Relaxed structures from a DFT study of interstitial Cl in Ga2O3 (C2/m)

They can include metastable forms and reference structures, such as a clean host or a free molecule. Learned potentials proposed many of the starting structures, and made any amorphous part.

A periodic cell (ClGa32O48, charge +3), relaxed in r2SCAN with forces of up to 0.29 eV/Å left:
81
Lattice="7.5168 1.5199 -5.6385 -6.1282 7.5993 -0.0024 4.7396 7.5993 5.6432" pbc="T T T"
O 3.42 6.137 -5.308
Ga 1.51 9.137 -5.286
Ga 5.333 6.051 -4.604
Ga 5.224 3.081 -4.488
O 7.122 3.026 -4.276
O 1.073 7.684 -4.223
Ga 2.111 6.171 -3.974
Ga 8.197 4.494 -3.931
O 5.054 7.593 -3.487
O 4.89 1.524 -3.383
O 4.875 4.604 -3.396
Cl 3.238 9.588 -3.274
O 4.78 10.319 -3.22
O 2.565 3.004 -2.173
O 2.532 6.102 -2.183
O 8.814 7.631 -2.154
O 2.546 12.142 -2.14
O 2.611 9.284 -1.916
Ga 5.442 4.601 -1.668
Ga -0.594 6.038 -1.656
Ga 5.456 7.58 -1.692
Ga -0.665 9.119 -1.649
Ga 5.403 13.692 -1.627
Ga 5.504 10.635 -1.391
O 6.437 12.17 -1.394
O 0.312 4.478 -1.338
O 6.462 6.093 -1.341
O 0.336 7.607 -1.339
O 6.449 9.097 -1.342
O 0.26 10.667 -1.323
Ga 2.269 1.47 -1.12
Ga 2.191 4.532 -1.063
Ga 8.376 6.112 -1.016
Ga 8.326 9.116 -0.971
Ga 2.179 7.489 -0.892
Ga 2.079 10.814 -0.793
O 4.088 4.556 -0.371
O -1.977 6.043 -0.407
O 4.087 7.611 -0.411
O -1.98 9.069 -0.256
O 10.32 9.11 -0.293
O 4.073 10.686 -0.26
O 4.096 13.654 -0.298
O -4.114 7.595 0.138
O 2.061 2.935 0.411
O 2.026 5.997 0.366
O 8.183 7.618 0.365
O 2.005 9.159 0.378
O 8.145 10.628 0.382
O 2.006 12.217 0.477
Ga -1.979 7.455 0.879
Ga -2.199 10.709 0.949
Ga 3.932 6.038 0.988
Ga 3.921 9.159 1.016
Ga 3.885 15.172 1.149
Ga 3.955 12.174 1.151
O -0.273 4.522 1.422
O 5.787 6.086 1.396
O -0.205 7.57 1.442
O 5.809 9.132 1.395
O 5.871 12.204 1.405
O -0.36 10.571 1.456
Ga 6.807 7.602 1.624
Ga 0.749 6.012 1.737
Ga 0.748 9.108 1.748
Ga 6.81 10.657 1.703
Ga 0.607 12.144 1.704
O 3.415 7.589 2.01
O 3.579 4.536 2.217
O 3.582 10.617 2.263
O 3.575 13.67 2.266
O 1.143 12.137 3.438
O 1.241 15.176 3.356
O 1.25 9.099 3.509
Ga 3.755 7.561 3.726
Ga 4.024 10.568 4.04
O 4.941 8.945 4.32
O -1.193 13.79 4.306
Ga 0.873 13.665 4.506
Ga 0.83 10.654 4.637
O 2.684 10.652 5.331

A periodic cell (ClGa32O48, charge +3), relaxed in r2SCAN with forces of up to 0.20 eV/Å left:
81
Lattice="7.5168 1.5199 -5.6385 -6.1282 7.5993 -0.0024 4.7396 7.5993 5.6432" pbc="T T T"
Ga 1.437 9.139 -5.278
O 3.43 6.162 -5.249
Ga 5.344 6.065 -4.618
Ga 5.24 3.109 -4.494
O 0.992 7.636 -4.265
O 7.154 3.016 -4.238
Ga 8.223 4.491 -3.971
Ga 2.048 6.146 -3.966
O 4.876 1.532 -3.429
O 4.907 4.636 -3.39
O 5.082 7.712 -3.383
Cl 3.289 8.684 -3.274
O 2.543 3.036 -2.221
O 2.487 6.09 -2.173
O 2.606 12.137 -2.2
O 8.829 7.632 -2.135
O 2.368 9.055 -2.091
Ga -0.641 9.12 -1.712
Ga 5.49 10.689 -1.676
Ga 5.46 4.575 -1.645
Ga -0.689 6.015 -1.631
Ga 5.559 7.604 -1.528
O 0.332 10.647 -1.403
O 6.465 12.205 -1.354
O 0.275 4.486 -1.33
O 6.5 6.071 -1.344
O 0.249 7.564 -1.317
O 6.475 9.16 -1.339
Ga 2.28 1.554 -1.092
Ga 2.189 4.521 -1.056
Ga 8.41 6.081 -1.034
Ga 8.349 9.145 -0.981
Ga 2.087 7.453 -0.851
Ga 2.177 10.761 -0.921
O 4.114 4.538 -0.354
O 4.084 7.593 -0.425
O -1.98 9.125 -0.384
O 4.109 10.622 -0.405
O -1.999 6.119 -0.276
O 10.331 9.137 -0.32
O 4.106 13.66 -0.308
O -4.162 7.585 0.265
O 2.046 9.139 0.308
O 2.055 2.979 0.356
O 2.048 5.968 0.375
O 8.175 7.623 0.372
O 8.171 10.654 0.372
O 2.063 12.187 0.4
Ga -1.877 7.7 0.926
Ga 3.961 9.144 0.943
Ga 3.971 6.021 0.983
Ga -2.152 10.664 1.058
Ga 3.948 12.151 1.094
Ga 3.843 15.14 1.145
O 5.84 6.106 1.41
O -0.098 7.588 1.429
O 5.828 9.112 1.397
O -0.223 10.643 1.374
O 5.836 12.187 1.386
O -0.286 4.552 1.461
Ga 6.803 10.656 1.649
Ga 6.847 7.617 1.689
Ga 0.817 9.162 1.727
Ga 0.709 12.185 1.692
Ga 0.796 6.015 1.753
O 3.439 7.59 1.989
O 3.619 4.575 2.233
O -2.374 9.114 2.157
O 3.591 10.59 2.204
O 3.513 13.633 2.268
O 1.299 9.123 3.494
O 1.188 12.18 3.466
O 1.227 15.199 3.459
Ga 3.774 7.581 3.701
Ga 4.022 10.568 3.996
Ga -2.08 12.194 4.022
O 4.959 8.96 4.34
O -1.171 13.82 4.33
Ga 0.834 10.66 4.629
Ga 0.861 13.669 4.576
O 2.699 10.671 5.323

A periodic cell (ClGa32O48, charge +2, atomic moments summing to 0.9 μB), relaxed in r2SCAN with forces of up to 0.23 eV/Å left:
81
Lattice="7.5168 1.5199 -5.6385 -6.1282 7.5993 -0.0024 4.7396 7.5993 5.6432" pbc="T T T"
O 3.435 6.114 -5.241
Ga 1.578 9.099 -5.157
Ga 5.359 6.036 -4.601
Ga 5.257 3.06 -4.503
O 1.017 7.589 -4.252
O 7.168 2.994 -4.223
Ga 8.254 4.456 -3.953
Ga 2.083 6.111 -3.937
O 4.911 1.496 -3.415
O 4.905 4.582 -3.39
O 5.163 7.6 -3.424
Cl 3.359 8.611 -2.944
O 2.546 2.995 -2.208
O 2.598 12.111 -2.178
O 2.469 6.037 -2.134
O 8.777 7.597 -2.141
O 2.103 9.147 -2.131
Ga -0.625 9.085 -1.69
Ga 5.465 10.644 -1.668
Ga 5.425 4.554 -1.639
Ga -0.696 5.975 -1.646
Ga 5.54 7.568 -1.575
Ga 5.452 13.677 -1.604
O 0.274 4.45 -1.334
O 6.48 6.034 -1.319
O 0.238 7.513 -1.294
O 6.457 9.123 -1.322
O 0.278 10.644 -1.324
O 6.455 12.155 -1.335
Ga 2.305 1.486 -1.092
Ga 2.177 4.471 -1.021
Ga 8.394 6.051 -1.033
Ga 8.343 9.108 -0.98
Ga 2.152 10.722 -0.916
Ga 2.069 7.427 -0.826
O 4.077 7.557 -0.408
O -1.969 9.093 -0.37
O 4.088 10.581 -0.392
O 4.092 4.521 -0.334
O -2 6.053 -0.311
O 10.329 9.097 -0.307
O 4.103 13.63 -0.316
O -4.078 7.583 0.236
O 2.036 9.086 0.349
O 2.066 2.954 0.364
O 2.03 5.952 0.413
O 8.18 7.589 0.37
O 8.171 10.609 0.387
O 2.06 12.15 0.414
Ga 3.951 5.994 1.013
Ga -2.004 7.628 0.953
Ga 3.953 9.103 0.967
Ga -2.148 10.624 1.059
Ga 3.952 12.12 1.09
Ga 3.867 15.126 1.125
O -0.264 4.482 1.44
O 5.832 6.067 1.413
O -0.172 7.562 1.421
O 5.824 9.083 1.404
O -0.237 10.61 1.406
O 5.844 12.161 1.397
Ga 0.727 5.995 1.749
Ga 6.843 7.581 1.669
Ga 0.769 9.106 1.738
Ga 6.803 10.624 1.664
Ga 0.704 12.15 1.703
O 3.473 7.56 2.048
O -2.417 9.098 2.172
O 3.598 10.562 2.216
O 3.53 13.609 2.248
O 3.623 4.539 2.25
O 1.247 15.158 3.414
O 1.267 9.09 3.501
O 1.179 12.139 3.474
Ga 3.844 7.552 3.766
Ga 4.027 10.529 4.01
O 4.986 8.943 4.367
O -1.136 13.768 4.358
Ga 0.829 10.626 4.644
Ga 0.885 13.653 4.576
O 2.698 10.623 5.326

A periodic cell (ClGa32O48, charge +3), relaxed in r2SCAN with forces of up to 0.21 eV/Å left:
81
Lattice="7.5168 1.5199 -5.6385 -6.1282 7.5993 -0.0024 4.7396 7.5993 5.6432" pbc="T T T"
Ga 1.439 9.104 -5.27
O 3.427 6.126 -5.234
Ga 5.343 6.027 -4.612
Ga 5.239 3.075 -4.473
O 0.99 7.601 -4.253
O 7.154 2.979 -4.222
Ga 8.221 4.454 -3.954
Ga 2.043 6.107 -3.949
O 4.871 1.499 -3.414
O 4.905 4.605 -3.376
O 5.049 7.697 -3.355
Cl 3.285 8.641 -3.273
O 2.536 2.993 -2.205
O 2.485 6.05 -2.158
O 2.605 12.099 -2.184
O 8.831 7.598 -2.12
O 2.409 8.999 -2.055
Ga -0.642 9.088 -1.701
Ga 5.488 10.655 -1.663
Ga 5.459 4.541 -1.631
Ga -0.689 5.985 -1.618
Ga 5.43 13.677 -1.603
Ga 5.555 7.574 -1.5
O 0.337 10.613 -1.394
O 0.27 4.451 -1.315
O 6.496 6.041 -1.339
O 0.25 7.534 -1.305
O 6.475 9.128 -1.326
O 6.463 12.171 -1.341
Ga 2.276 1.509 -1.074
Ga 2.188 4.479 -1.042
Ga 8.404 6.044 -1.02
Ga 8.345 9.109 -0.958
Ga 2.182 10.721 -0.904
Ga 2.088 7.413 -0.836
O 4.084 7.55 -0.399
O -1.978 9.096 -0.371
O 4.11 10.587 -0.389
O 4.113 4.501 -0.341
O -1.997 6.085 -0.255
O 10.325 9.101 -0.299
O 4.099 13.624 -0.294
O -4.166 7.55 0.251
O 2.044 9.103 0.327
O 2.053 2.943 0.372
O 2.043 5.929 0.39
O 8.167 7.586 0.385
O 8.168 10.618 0.39
O 2.059 12.151 0.414
Ga -1.878 7.674 0.932
Ga 3.966 5.983 1
Ga 3.956 9.107 0.964
Ga -2.153 10.63 1.072
Ga 3.945 12.12 1.105
Ga 3.838 15.111 1.157
O 5.836 6.065 1.422
O -0.105 7.552 1.448
O 5.823 9.074 1.407
O -0.226 10.604 1.391
O 5.833 12.15 1.399
O -0.294 4.517 1.481
Ga 6.839 7.578 1.703
Ga 0.817 9.125 1.744
Ga 6.798 10.619 1.666
Ga 0.707 12.145 1.71
Ga 0.791 5.98 1.768
O 3.429 7.553 2.004
O 3.613 4.536 2.246
O -2.379 9.079 2.171
O 3.585 10.558 2.216
O 3.513 13.602 2.281
O 1.299 9.085 3.512
O 1.187 12.144 3.484
O 1.231 15.161 3.464
Ga 3.756 7.545 3.717
Ga 4.017 10.533 4.006
O 4.949 8.923 4.347
O -1.181 13.784 4.338
Ga 0.831 10.622 4.644
Ga 0.856 13.637 4.588
O 2.696 10.633 5.337

A periodic cell (ClGa32O48, charge -1), relaxed in r2SCAN with forces of up to 0.22 eV/Å left:
81
Lattice="7.5168 1.5199 -5.6385 -6.1282 7.5993 -0.0024 4.7396 7.5993 5.6432" pbc="T T T"
O 3.444 6.1 -5.252
Ga 5.286 3.048 -4.595
Ga 5.311 6.095 -4.585
O 7.19 2.984 -4.343
O 1.079 7.591 -4.321
Ga 8.105 4.551 -4.037
Ga 2.08 6.088 -3.977
Ga 2.084 9.098 -3.95
O 4.901 1.505 -3.496
O 5.023 4.582 -3.43
O 5.015 7.648 -3.434
Cl 3.749 11.267 -2.946
O 2.611 3.029 -2.248
O 2.578 6.103 -2.221
O 8.639 7.584 -2.21
O 2.442 9.05 -2.152
O 7.751 4.666 -2.139
Ga 5.695 4.589 -1.697
Ga -0.728 6.02 -1.714
Ga -0.806 9.044 -1.725
Ga 5.323 7.69 -1.636
Ga 5.542 10.67 -1.618
O 0.245 7.55 -1.542
O 0.329 4.552 -1.449
O 0.177 10.485 -1.304
O 6.451 12.237 -1.312
O 6.426 9.116 -1.246
Ga 2.29 4.557 -1.096
O 6.263 6.256 -1.093
Ga 8.341 9.133 -1.062
Ga 2.194 1.562 -1.011
Ga 8.196 6.14 -0.995
Ga 2.099 7.576 -0.98
Ga 2.064 10.585 -0.977
O 4.183 4.575 -0.415
O -2.037 6.071 -0.377
O 10.203 9.116 -0.392
O 4.046 13.668 -0.446
O 4.017 7.665 -0.325
O -2.061 9.117 -0.343
O 4.096 10.615 -0.31
O 2.007 3.11 0.255
O 2.113 6.027 0.312
O 2.059 12.19 0.348
O -4.047 7.616 0.423
O 8.168 7.631 0.374
O 1.954 9.126 0.401
O 8.159 10.67 0.358
Ga 4.015 6.106 0.973
Ga -2.042 7.565 0.994
Ga -2.054 10.711 0.958
Ga 3.926 12.137 1.001
Ga 3.92 15.185 1.007
O -0.107 7.44 1.054
Ga 3.835 9.135 1.071
O -0.296 4.587 1.255
O -0.168 10.822 1.275
O 5.789 9.144 1.427
O 5.82 12.173 1.368
O 5.868 6.149 1.524
Ga 0.812 6.01 1.632
Ga 6.85 7.677 1.705
Ga 0.459 9.114 1.687
Ga 6.809 10.651 1.653
Ga 0.804 12.262 1.715
O 3.638 4.611 2.148
O -1.514 9.021 2.15
O 3.527 13.657 2.149
O 3.542 7.586 2.203
O 3.523 10.662 2.224
O 1.13 9.126 3.425
O 1.224 12.202 3.489
O 1.214 15.242 3.48
Ga -2.087 12.197 3.935
Ga 4.04 7.607 3.96
Ga 4.053 10.642 3.973
O 5.042 9.119 4.252
O -1.08 13.703 4.292
Ga 0.846 10.657 4.59
Ga 0.819 13.718 4.636
O 2.712 10.635 5.276

A periodic cell (ClGa32O48, charge +1), relaxed in r2SCAN with forces of up to 0.28 eV/Å left:
81
Lattice="7.5168 1.5199 -5.6385 -6.1282 7.5993 -0.0024 4.7396 7.5993 5.6432" pbc="T T T"
O 3.427 6.139 -5.249
Ga 1.707 9.129 -4.995
Ga 5.353 6.069 -4.619
Ga 5.252 3.079 -4.524
O 1.021 7.608 -4.254
O 7.169 3.044 -4.236
Ga 8.263 4.503 -3.954
Ga 2.097 6.136 -3.928
O 5.218 7.622 -3.472
O 4.926 1.531 -3.419
O 4.904 4.607 -3.405
Cl 3.4 8.608 -2.85
O 2.534 3.042 -2.219
O 8.722 7.627 -2.166
O 2.579 12.144 -2.178
O 2.452 6.056 -2.126
O 2.047 9.153 -2.054
Ga -0.705 6.014 -1.674
Ga -0.606 9.127 -1.692
Ga 5.431 10.668 -1.684
Ga 5.394 4.601 -1.644
Ga 5.467 7.615 -1.602
O 0.262 4.491 -1.343
O 6.439 6.087 -1.327
O 0.214 7.538 -1.287
O 6.424 9.153 -1.325
O 0.247 10.704 -1.299
O 6.429 12.179 -1.338
Ga 2.307 1.511 -1.138
Ga 8.361 6.089 -1.051
Ga 2.157 4.516 -1.014
Ga 8.322 9.137 -1.001
Ga 2.067 7.513 -0.854
Ga 2.134 10.727 -0.934
O -2.015 6.068 -0.356
O -1.976 9.141 -0.39
O 4.072 10.622 -0.382
O 4.067 4.568 -0.335
O 4.07 7.569 -0.338
O 10.282 9.127 -0.311
O 4.086 13.675 -0.337
O -4.037 7.634 0.159
O 2.056 2.999 0.354
O 2.003 6.019 0.411
O 8.161 7.621 0.35
O 2.022 9.139 0.419
O 8.153 10.642 0.387
O 2.047 12.189 0.395
Ga -2.074 7.66 0.942
Ga 3.913 6.052 1.03
Ga 3.913 9.131 1.005
Ga -2.166 10.667 1.036
Ga 3.942 12.156 1.067
Ga 3.862 15.178 1.094
O -0.267 4.505 1.41
O 5.808 6.092 1.41
O -0.22 7.617 1.402
O 5.798 9.127 1.399
O -0.266 10.661 1.413
O 5.835 12.202 1.385
Ga 6.808 7.614 1.625
Ga 0.673 6.048 1.72
Ga 0.722 9.147 1.744
Ga 6.785 10.661 1.656
Ga 0.696 12.188 1.682
O 3.475 7.596 2.122
O 3.595 4.577 2.245
O -2.441 9.154 2.155
O 3.594 10.617 2.225
O 3.534 13.653 2.217
O 1.245 15.192 3.349
O 1.22 9.131 3.504
O 1.166 12.162 3.456
Ga 3.891 7.587 3.837
Ga 4.028 10.566 4.013
Ga -2.071 12.189 4.02
O 5.003 9.002 4.367
O -1.118 13.775 4.363
Ga 0.888 13.699 4.532
Ga 0.806 10.663 4.643
O 2.686 10.645 5.317

A periodic cell (ClGa32O48, atomic moments summing to 0.9 μB), relaxed in r2SCAN with forces of up to 0.14 eV/Å left:
81
Lattice="7.5168 1.5199 -5.6385 -6.1282 7.5993 -0.0024 4.7396 7.5993 5.6432" pbc="T T T"
O 3.424 6.083 -5.279
Ga 5.276 3.017 -4.619
Ga 5.282 6.077 -4.603
O 7.181 2.979 -4.34
O 1.075 7.583 -4.318
Ga 2.071 6.074 -3.991
Ga 2.077 9.09 -3.957
O 4.901 1.492 -3.488
O 4.992 4.552 -3.459
O 4.96 7.618 -3.449
Cl 3.83 11.247 -2.96
O 2.608 3.028 -2.244
O 8.074 4.615 -2.192
O 2.564 6.086 -2.229
O 8.676 7.571 -2.216
O 2.438 9.063 -2.157
Ga 5.51 4.552 -1.7
Ga -0.733 6.028 -1.716
Ga 5.343 7.616 -1.662
Ga -0.777 9.061 -1.722
O 0.243 7.555 -1.485
Ga 5.562 10.618 -1.518
O 0.299 4.544 -1.438
O 0.199 10.55 -1.364
O 6.329 6.138 -1.278
O 6.433 9.045 -1.26
O 6.444 12.206 -1.326
Ga 2.228 4.553 -1.104
Ga 8.344 9.103 -1.068
Ga 2.192 1.541 -1.04
Ga 8.248 6.118 -1.006
Ga 2.122 7.566 -1.007
Ga 2.073 10.573 -0.954
O 4.124 4.577 -0.414
O -2.054 6.06 -0.39
O -2.056 9.123 -0.352
O 10.201 9.103 -0.39
O 4.059 13.645 -0.432
O 4.039 7.627 -0.343
O 4.086 10.597 -0.305
O 1.997 3.097 0.253
O 2.077 6.035 0.314
O 8.146 10.64 0.342
O 2.042 12.166 0.338
O -4.063 7.618 0.403
O 8.162 7.595 0.358
O 1.963 9.107 0.391
Ga -2.084 10.717 0.921
Ga 3.971 6.107 0.997
Ga -2.099 7.529 0.97
Ga 3.917 12.131 1.015
Ga 3.917 15.174 1.01
O -0.168 7.471 1.14
Ga 3.858 9.117 1.068
O -0.329 4.592 1.279
O -0.208 10.757 1.267
O 5.857 6.124 1.415
O 5.794 9.132 1.414
O 5.815 12.154 1.367
Ga 0.566 3.034 1.52
Ga 0.78 6.018 1.64
Ga 6.835 7.648 1.682
Ga 0.514 9.105 1.671
Ga 6.815 10.638 1.655
Ga 0.763 12.228 1.686
O 3.636 4.592 2.142
O 3.539 7.585 2.202
O -1.68 8.978 2.18
O 3.507 10.643 2.211
O 3.528 13.652 2.152
O 1.099 9.107 3.417
O 1.192 12.18 3.457
O 1.191 15.218 3.458
Ga -2.09 12.175 3.934
Ga 4.037 7.599 3.963
Ga 4.032 10.629 3.956
O 5.034 9.115 4.25
O -1.091 13.687 4.264
Ga 0.833 10.644 4.58
Ga 0.801 13.696 4.609
O 2.697 10.622 5.263

A periodic cell (ClGa32O48, charge +2, atomic moments summing to 0.9 μB), relaxed in r2SCAN with forces of up to 0.20 eV/Å left:
81
Lattice="7.5168 1.5199 -5.6385 -6.1282 7.5993 -0.0024 4.7396 7.5993 5.6432" pbc="T T T"
O 3.429 6.148 -5.276
Ga 1.512 9.138 -5.251
Ga 5.36 6.072 -4.595
Ga 5.215 3.094 -4.492
O 7.103 3.034 -4.278
O 1.033 7.644 -4.25
Ga 2.102 6.16 -3.957
Ga 8.227 4.458 -3.941
O 5.154 7.604 -3.471
O 4.893 1.523 -3.402
O 4.876 4.619 -3.393
Cl 3.099 9.295 -3.206
O 2.547 3.014 -2.193
O 2.525 6.088 -2.171
O 2.549 12.123 -2.152
O 8.782 7.624 -2.148
O 2.237 9.142 -1.914
Ga 5.467 7.601 -1.669
Ga -0.639 9.12 -1.672
Ga 5.408 4.606 -1.648
Ga -0.647 6.023 -1.65
Ga 5.476 10.672 -1.599
Ga 5.424 13.709 -1.608
O 0.298 4.483 -1.34
O 6.448 6.09 -1.318
O 0.285 7.568 -1.322
O 6.431 9.129 -1.32
O 0.243 10.689 -1.324
O 6.446 12.196 -1.34
Ga 2.305 1.495 -1.095
Ga 2.189 4.517 -1.041
Ga 8.364 6.089 -1.031
Ga 8.308 9.123 -0.973
Ga 2.138 7.472 -0.872
Ga 2.086 10.779 -0.829
O -1.985 6.071 -0.357
O 4.072 7.615 -0.422
O 4.077 10.647 -0.361
O 4.077 4.541 -0.338
O -1.972 9.085 -0.339
O 10.31 9.111 -0.31
O 4.085 13.661 -0.31
O -4.095 7.604 0.2
O 2.058 2.948 0.382
O 2.033 5.984 0.378
O 8.169 7.617 0.372
O 2.023 9.164 0.411
O 8.148 10.635 0.392
O 2.031 12.208 0.447
Ga 3.936 6.02 0.998
Ga -1.98 7.559 0.961
Ga 3.933 9.151 0.973
Ga -2.184 10.636 1.043
Ga 3.953 12.16 1.104
Ga 3.864 15.16 1.14
O -0.249 4.494 1.424
O 5.799 6.095 1.415
O -0.153 7.574 1.407
O 5.805 9.124 1.407
O -0.283 10.621 1.415
O 5.852 12.206 1.403
Ga 6.812 7.611 1.649
Ga 0.742 6.005 1.734
Ga 6.788 10.659 1.682
Ga 0.653 12.172 1.706
Ga 0.749 9.128 1.759
O 3.443 7.585 2.018
O 3.598 4.552 2.243
O -2.382 9.067 2.208
O 3.608 10.61 2.235
O 3.546 13.649 2.255
O 1.229 15.181 3.391
O 1.248 9.108 3.518
O 1.157 12.16 3.458
Ga 3.776 7.572 3.734
Ga 4.029 10.567 4.027
O 4.957 8.951 4.341
O -1.169 13.808 4.341
Ga 0.824 10.662 4.645
Ga 0.891 13.675 4.554
O 2.684 10.662 5.322

A periodic cell (ClGa64O96, charge +3), relaxed in r2SCAN with forces of up to 0.14 eV/Å left:
161
Lattice="0 -12.1589 0 10.8679 0 5.6456 -2.7772 -6.0795 11.2817" pbc="T T T"
Ga 0.125 -12.138 0.345
O -0.281 -7.599 1.38
O -0.263 -4.498 1.388
O -0.311 -1.434 1.398
Ga 0.69 -6.052 1.648
Ga 0.673 -9.145 1.678
Ga 0.723 -2.946 1.666
O 3.656 -1.528 2.148
O 3.562 -7.648 2.174
O 3.552 -4.567 2.215
Cl 1.861 -11.658 2.36
O 3.397 -10.977 2.427
O 1.218 -6.061 3.404
O 1.193 -2.975 3.448
O 1.145 -9.136 3.469
O 1.245 -11.993 3.725
Ga 4.04 -7.621 3.953
Ga 4.067 -4.583 3.981
Ga 4.053 -1.57 3.96
O 5.064 -9.148 4.197
O 5.05 -6.11 4.237
O 5.07 -3.058 4.248
O 5.065 -12.211 4.272
Ga 4.125 -10.674 4.283
Ga 6.95 -12.181 4.628
Ga 6.985 -9.112 4.578
Ga 0.845 -7.554 4.566
Ga 6.964 -6.086 4.576
Ga 0.852 -4.558 4.555
Ga 6.977 -3.061 4.589
Ga 0.783 -13.768 4.753
Ga 0.678 -10.474 4.828
O 2.702 -13.656 5.269
O 8.953 -12.168 5.302
O 8.833 -9.117 5.293
O 2.719 -7.613 5.269
O 8.854 -6.08 5.282
O 2.722 -4.538 5.28
O 8.849 -3.033 5.307
O 2.67 -10.599 5.375
O 0.619 -12.146 6.027
O 6.767 -10.659 5.984
O 6.788 -7.6 5.961
O 0.685 -6.066 5.951
O 6.801 -4.555 5.974
O 0.654 -3.066 6.034
O 6.792 -1.504 5.994
O 0.627 -9.04 6.073
Ga 2.518 -12.144 6.732
Ga 2.556 -9.091 6.738
Ga 8.68 -7.574 6.665
Ga 2.565 -6.063 6.667
Ga 8.697 -4.55 6.674
Ga 2.569 -3.051 6.696
Ga 8.583 -10.581 6.755
Ga 8.622 -1.553 6.758
O -1.685 -13.694 7.011
O 4.44 -12.135 6.993
O -1.695 -10.641 6.989
O 10.489 -10.64 6.982
O 4.475 -9.121 6.978
O -1.721 -7.567 7.034
O 4.465 -6.069 7
O -1.701 -4.575 7.034
O 4.464 -3.027 7
Ga -0.662 -6.078 7.223
Ga -0.71 -15.214 7.312
Ga 5.438 -13.658 7.297
Ga -0.726 -12.164 7.336
Ga 5.454 -10.635 7.344
Ga -0.762 -9.103 7.319
Ga 5.469 -7.591 7.276
Ga 5.472 -4.55 7.279
O 2.169 -13.682 7.829
O 8.248 -12.148 7.848
O 2.206 -7.571 7.832
O 8.328 -6.061 7.821
O 2.153 -10.622 7.874
O 8.262 -9.062 7.856
O 2.192 -4.556 7.851
O 8.298 -3.054 7.87
O -0.122 -6.085 8.973
O -0.226 -15.213 9.089
O 5.91 -13.665 9.069
O -0.228 -12.158 9.092
O 5.955 -10.646 9.092
O -0.247 -9.129 9.068
O 5.909 -7.604 9.053
O 5.911 -4.543 9.054
Ga 2.673 -13.661 9.588
Ga 8.758 -12.143 9.614
Ga 2.644 -10.644 9.637
Ga 8.768 -9.076 9.613
Ga 2.743 -7.609 9.569
Ga 8.815 -6.056 9.581
Ga 2.697 -4.557 9.608
Ga 8.815 -3.019 9.625
O 3.636 -15.181 9.93
O 9.815 -13.638 9.887
O 3.657 -12.151 9.9
O 9.748 -10.613 9.893
O 3.671 -9.146 9.885
O 9.795 -7.579 9.919
O 3.662 -6.074 9.944
O 9.809 -4.539 9.92
Ga -0.507 -16.753 10.137
Ga -0.507 -7.599 10.133
Ga 5.561 -15.186 10.208
Ga -0.597 -13.67 10.235
Ga 5.564 -9.126 10.223
Ga 5.582 -6.073 10.189
Ga 5.566 -12.162 10.25
Ga -0.589 -10.638 10.253
O 7.466 -15.174 10.91
O 1.31 -13.674 10.88
O 7.447 -12.172 10.941
O 1.303 -10.638 10.937
O 7.45 -9.123 10.921
O 1.371 -7.634 10.852
O 7.461 -6.068 10.859
O 1.371 -16.758 11.006
O -0.756 -6.072 11.404
O 5.379 -13.698 11.64
O -0.742 -12.171 11.631
O 5.395 -10.65 11.641
O -0.735 -9.064 11.616
O 5.388 -7.626 11.585
O 5.392 -4.521 11.583
O -0.716 -15.284 11.669
Ga 1.188 -15.106 12.18
Ga 7.277 -7.625 12.221
Ga 1.382 -6.232 12.153
Ga 7.295 -4.525 12.213
Ga 7.263 -13.683 12.34
Ga 1.13 -12.151 12.341
Ga 7.257 -10.647 12.344
Ga 1.162 -9.167 12.319
O 3.036 -12.185 12.642
O 3.018 -15.265 12.712
O 3.079 -9.128 12.655
O 3.149 -6.094 12.716
Ga 4.033 -13.707 12.933
Ga 4.049 -10.67 12.936
Ga 4.149 -16.723 12.957
Ga 4.137 -7.647 12.961
O 6.765 -6.073 13.271
O 6.941 -15.238 13.486
O 6.93 -12.169 13.496
O 6.945 -9.088 13.491
O 4.609 -16.755 14.742
O 4.542 -13.695 14.693
O 4.551 -10.651 14.702
O 4.624 -7.593 14.738
Ga 7.151 -6.102 14.972
Ga 7.383 -15.243 15.268
Ga 7.406 -12.173 15.263
Ga 7.392 -9.102 15.274
O 8.384 -10.629 15.549
O 8.314 -16.868 15.581
O 8.385 -13.721 15.557
O 8.318 -7.474 15.585
